According to SevenNet-0 (machine-learned potential), TlZnLuC₂ (P-4m2, no. 115) has an isotropic shear modulus μ (Hill approximation) of 34.04 GPa, a Hill-averaged Young's modulus of 89.75 GPa, an elastic modulus C11 of 140.0 GPa, an elastic modulus C12 of 75.92 GPa, an elastic modulus C13 of 49.74 GPa and an elastic modulus C33 of 118.7 GPa. According to DFT-PBE, CSi₃ (R3m, no. 160) has a V/N of 14.8 Å3/atom. According to DFT-PBE, AlYN₂ (C2/m, no. 12) has a static dielectric constant κ of 13.3. In the lab, unstrained Cu2HgI4 (tetragonal (red), I-42m) shows a density of 6.116 g/cm³. In the lab, unstrained Cu2HgI4 (β, I-42m) shows a = 6.078, c = 12.254 Å. According to DFT-r2SCAN, beta-Cu2HgI4 (I-42m) (-2.4% biaxial strain in the (100) plane) has a lattice parameter c of 12.32 angstrom, a mass density of 6.062 g/cm³, a mean nearest-neighbour distance of 2.641 angstrom, a shortest I–X distance (X in the first shell) of 2.607 angstrom, a longest center-to-vertex distance in the I coordination polyhedron of 2.842 angstrom and an out-of-plane strain ε⊥ for the (100) orientation of 2.756 %. At the DFT (LDA) level, GaNiPd₂ (Pmm2, no. 25) shows a V/N of 13.1 Å3/atom. According to PBEsol+D3(BJ), CdZn₂S₃ (Cmc2₁, no. 36) (remark: doubtful: it includes the strain energy of another functional's geometry) has an enthalpy of formation of -0.80 eV/atom. According to PBE+D3, SnSiC2 (P-4m2) (+3% biaxial strain in the (110) plane) (remark: doubtful) has a V/N of 13.4 Å3/atom. According to MACE-MPA-0 (machine-learned potential), Sn₃TiS₄Te₄ (C2/m, no. 12) has a frequency of the lowest Γ-point optical mode (negative values denote imaginary frequencies) of 18.29 cm-1. According to SevenNet-l3i5 (machine-learned potential), MoTiN₂ (R-3m, no. 166) has an enthalpy of formation of -0.96 eV/atom. According to PET-MAD-S 1.6 (machine-learned potential), HfSiO (P4/nmm, no. 129) has a frequency of the lowest Γ-point optical mode (negative values denote imaginary frequencies) of 111.9 cm-1. At the DFT-r2SCAN level, tetragonal Mo₅Si₃ (I4/mcm, no. 140) shows a density of electronic states g(E) within roughly 0.4 eV on either side of the Fermi level of 0.595 states/eV per atom. According to SevenNet-0 (machine-learned potential), Fe5Co4Pd (P4/mmm) (remark: doubtful: it relaxed to a cell whose proportions differ from the given one's by over 8%) has a B0 of 104 GPa. According to WC, L12 Co₃Ti has a density of electronic states g(E) within roughly 0.2 eV on either side of the Fermi level of 1.357 states/eV per atom, an average Fermi velocity of 2.414 10⁵ m/s, a spin polarization around the Fermi energy of -24.81 % and a largest atomic spin magnetic moment of 0.388 Bohr magnetons. When WSeS (P3m1) is measured, the optical gap is 1.89 eV (film, 1 layer, 4 K, reflectance contrast and photoluminescence). At the DFT-r2SCAN level, WSeS (P-3m1, no. 164) (under uniaxial strain of +2.4% in the [1-100] direction) shows a calculated band gap Eg of 0.72 eV. According to DFT-PBEsol, PbZrS (P4/nmm, no. 129) has a length of lattice vector a of 3.971 angstrom, a lattice parameter c of 8.134 angstrom, a mass density of 8.559 g/cm³, a mean nearest-neighbour distance of 2.664 angstrom, a shortest Zr–X distance (X in the first shell) of 2.593 angstrom and a longest center-to-vertex distance in the Zr coordination polyhedron of 3.160 angstrom. At the PET-OMat-S (machine-learned potential) level, Rh₃NdC (Pm-3m, no. 221) ((001) in-plane biaxial strain of +1.5%) shows an energy relative to the unstrained structure of 4.494 meV atom⁻¹ and an average in-plane stress (tensile positive) of 3.118 GPa. At the PET-OMat-S+D3(BJ) (machine-learned potential) level, InGaSeTe (P-6m2) shows an isotropic shear modulus μ (Hill approximation) of 14.56 GPa, a Hill-averaged Young's modulus of 37.25 GPa, an elastic modulus C11 of 66.37 GPa, an elastic modulus C12 of 22.05 GPa, an elastic modulus C13 of 10.74 GPa and an elastic modulus C33 of 42.87 GPa. At the MACE-MPA-0+D3(BJ) (machine-learned potential) level, ordered Na₀.₅Li₀.₅Ta₀.₅Nb₀.₅S₃ (R3, no. 146) shows a V/N of 19.8 Å3/atom. According to DFT-PBEsol, LuB₆ (Pm-3m, no. 221) has a density of electronic states g(E) within roughly 0.2 eV on either side of the Fermi level of 0.116 states/eV per atom, an isotropic shear modulus μ (Hill approximation) of 56.78 GPa, a Hill-averaged Young's modulus of 154.0 GPa, an elastic modulus C11 of 455.7 GPa, an elastic modulus C12 of 39.90 GPa and an elastic modulus C44 of 13.84 GPa. According to rSCAN, cubic perovskite AlYO₃ has a calculated band gap Eg of 3.39 eV. At the DFT-PBEsol level, PdVGe (P4/nmm, no. 129) shows a density of electronic states g(E) within roughly 0.2 eV on either side of the Fermi level of 0.919 states/eV per atom. According to DFT-PBEsol, cubic CaZrO3 (Pm-3m) (remark: without LO-TO splitting) has a highest optical phonon frequency at Γ of 612 cm-1. According to DFT-PBE, LuYO₃ (P3m1, no. 156) ((0001) in-plane biaxial strain of +2.4%) has a length of lattice vector a of 3.704 angstrom, a lattice parameter c of 5.684 angstrom, a mass density of 7.666 g/cm³, a mean nearest-neighbour distance of 2.272 angstrom, a shortest O–X distance (X in the first shell) of 2.191 angstrom and a longest center-to-vertex distance in the O coordination polyhedron of 2.591 angstrom. According to DFT-r2SCAN, NbMo2 (P-3m1) (+3.6% biaxial strain in the (0001) plane) has a frequency of the lowest Γ-point optical mode (negative values denote imaginary frequencies) of 176.2 cm-1.